PBEsol+D3(BJ) run on GaBP2 in P-4m2, pressurized to 5 GPa finished: cell volume per atom = 14.8 Å³/atom
r²SCAN+D3(BJ) run on Al2CS in R3m, -2% biaxial strain in the (0001) plane finished: calculated lowest direct band-gap energy E_dir = 2.123 eV
PBE+U run on Li2FeCrF7 in Imm2 finished: lattice parameter a = 7.443 angstrom, lattice parameter b = 10.80 angstrom, lattice constant c = 6.979 angstrom
DFT-PBEsol run on HfSiO4 in P2, shear strain of +1.5% between the [001] and [010] directions (remark: doubtful) finished: hole effective mass (harmonic mean over directions) = 2.215 m_0
rSCAN run on NiAgIn in P3m1 finished: calculated electronic band gap = 0.00 eV
SevenNet-l3i5 (machine-learned potential) run on Hf2Ag in Cmmm finished: K0 = 103 GPa
DFT-PBE run on TaNiAl2 in I-4m2, +3% [110] uniaxial strain, lateral dimensions fixed finished: density of states N(E) averaged over approximately EF ± 0.2 eV = 0.798 states/eV per atom, Fermi velocity averaged over the Fermi surface = 3.131 10⁵ m/s, strain energy = 11.90 meV/atom, uniaxial stress (+ tensile, − compressive) = 8.050 GPa
HSE06@PBE run on Zn4S3Se in P3m1, uniaxially strained by +2% along [0001] finished: calculated lowest direct band-gap energy E_dir = 2.764 eV
PBE+U run on tapiolite-(Mn) (MnTa2O6) finished: net magnetization = 0.56 Bohr magnetons per atom
MACE-MPA-0 (machine-learned potential) run on insoluble anhydrite (CaSO4) (remark: without LO-TO splitting) finished: ω_max(Γ) = 1074 cm-1; vs measured: highest zone-centre phonon = 1160 cm⁻¹ (Raman)
DFT-PBEsol run on Pb2ZrGeO6 in Amm2, under biaxial strain of -2.4% in the (100) plane finished: cell volume per atom = 13.1 Å³/atom
MACE-MPA-0+D3(BJ) (machine-learned potential) run on Hf2SSe3 in P3m1, under biaxial strain of -0.5% in the (0001) plane finished: softest optical mode frequency at q = 0 (negative if unstable) = 23.67 cm-1
DFT-r2SCAN run on Cu4AuAgSn4 in Pm (remark: doubtful: it includes the strain energy of another functional's geometry) finished: formation energy = 0.09 eV/atom
PET-OMat-S (machine-learned potential) run on ZrW2HfSi4 in Pmm2, pressurized to 4 GPa finished: cell volume per atom = 16.1 Å³/atom
PBE+U run on CsGeVO4 in Pnma finished: cell volume per atom = 19.9 Å³/atom
PET-OMat-S (machine-learned potential) run on GaB3Sb4 in Amm2 finished: K0 = 75 GPa